Computed values

Calculations on CuTaS3 in Pnma (-1.2% biaxial strain in the (001) plane) with DFT-PBEsol yield a volume per atom of 19 Å³/atom. In experiments on unstrained CuTaS3 (Pnma), the volume is 19.80 Å³/atom (diffraction).
With WC, we obtain for orthorhombic HfNbO₄ in Cmmm (remark: doubtful: it includes the strain energy of another functional's geometry) a relative total energy (P4̄m2 phase taken as zero) of -25.67 meV/atom.
With PBE+D3(BJ), we obtain for monoclinic Ga₆AlInP₈ in Pm (+1.6% uniaxial strain along [010], other dimensions held) a calculated bandgap energy of 1.2 eV.
Calculations on B33 ZrNi in Cmcm (at 5 GPa) with DFT-PBEsol yield an a of 3.223 angstrom, a unit-cell parameter b of 9.762 angstrom, a lattice parameter c of 3.982 angstrom, a mass density of 7.948 g/cm³, a mean nearest-neighbour (NN) spacing of 2.594 angstrom and a shortest Ni–neighbor distance in the first coordination shell of 2.567 angstrom. In the lab, ZrNi (Cmcm) shows a = 3.268, b = 9.937, c = 4.101 Å (diffraction, on the paper's own axes).
Calculations on a sheet of NbSSe (+1.5% uniaxial strain in its plane, at right angles to a shortest lattice vector) with DFT-r2SCAN (remark: doubtful) yield a work function φ of 5.8 eV.
With DFT-PBEsol, we obtain for a sheet of SnZnTe₂ (+3% biaxial strain in its plane) a hole effective mass mh* harmonically averaged over directions of 0.696 m₀, an energy relative to the unstrained structure of 12.57 meV/atom and an average in-plane stress (tensile positive) of 1.731 N/m.
Calculations on InGa5P3As3 in Pm (-1.5% uniaxial strain along [100]) with MACE-MPA-0 (machine-learned potential) yield an energy relative to the unstrained structure of 1.607 meV/atom and a uniaxial stress σ (positive in tension) of -1.468 GPa.
Calculations on monoclinic Sn₄S₅Se₃ in Cm (Cm order with 46% unlike pairs) with MACE-MPA-0 (machine-learned potential) (remark: doubtful: it includes the strain energy of another functional's geometry) yield a formation energy of -0.3 eV per atom.
Calculations on orthorhombic CdMnZnS₃ in Imm2 (-1.5% biaxial strain in the (001) plane) with DFT-PBEsol yield a largest local spin magnetic moment μ_spin of 3.869 μ_B, an energy relative to the unstrained structure of 1.919 meV/atom and an average in-plane normal stress (+ tensile, − compressive) of -0.917 GPa.
Calculations on orthorhombic In₃P₂Sb in Imm2 (+4.5% shear strain between [010] and [100]) with BLYP yield a calculated bandgap energy of 0.0 eV.
Calculations on HgZnS2 in P3m1 (+3% uniaxial strain along [11-20], other dimensions held) with DFT-r2SCAN yield a calculated bandgap energy of 0.8 eV.
With HSEsol, we obtain for trigonal CaMn₂Sb₂ in P3̄m1 (at 2 GPa) a largest local spin magnetic moment μ_spin of 4.263 μ_B. Experimentally, CaMn2Sb2 (trigonal CaAl2Si2-type, P-3m1) at ambient pressure has an ordered moment of 2.8 μB (for Mn, neutron diffraction).
With DFT-PBE, we obtain for tetragonal RbSnBr₂I in P4/mmm a formation energy of -1.2 eV per atom.
With rSCAN, we obtain for cubic VGa₃ in Pm3̄n (at 10 GPa) (remark: not the ground state) a mean density of states in a window of roughly ±0.2 eV centred on EF of 0.597 states/eV per atom, a spin polarization near the Fermi level of 26.27 % and a largest local spin magnetic moment μ_spin of 2.277 μ_B.
With optB88-vdW+U, we obtain for tetragonal Ba₂PbSnO₆ in P4/mmm (remark: doubtful) a mean density of states in a window of roughly ±0.2 eV centred on EF of 0.075 states/eV per atom.
Calculations on monoclinic HfSn₃O₈ in Pm (+0.8% uniaxial strain along [100]) with DFT-PBE yield an a of 5.969 angstrom, a unit-cell parameter b of 3.999 angstrom, a lattice parameter c of 9.504 angstrom, a mass density of 4.850 g/cm³, a mean nearest-neighbour (NN) spacing of 1.996 angstrom and a shortest O–neighbor distance in the first coordination shell of 1.928 angstrom.